| Crystal | Space group | System | Theory | Result | measured |
|---|---|---|---|---|---|
| ordered Hf0.25Zr0.25Ti0.5Si | Pm | - | PET-OMAD-S (machine-learned potential) | shear modulus (VRH average) 92.06 GPa; Young's modulus (Voigt–Reuss–Hill average) 227.3 GPa | - |
| Br4 Ca1 Cd1 | P2/m | - | PBE+D4 | bulk elastic modulus 17 GPa | - |
| alpha-PbO | P4/nmm | - | MS2 | theoretical VBM–CBM gap 1.20 eV | band gap = 1.8 eV (tetragonal alpha-PbO (litharge), single crystal, reflectivity) |
| C2 Ge2 Nb1 Si3 | P3m1 | at 2 GPa | PBEsol | unit-cell edge length a 3.028 Å; c-axis length 28.49 Å; ρ_calc 5.087 g/cm3; avg. NN distance rNN 2.126 Å; minimum first-shell distance around Si 1.830 Å; ΔV/V -1.448 % | - |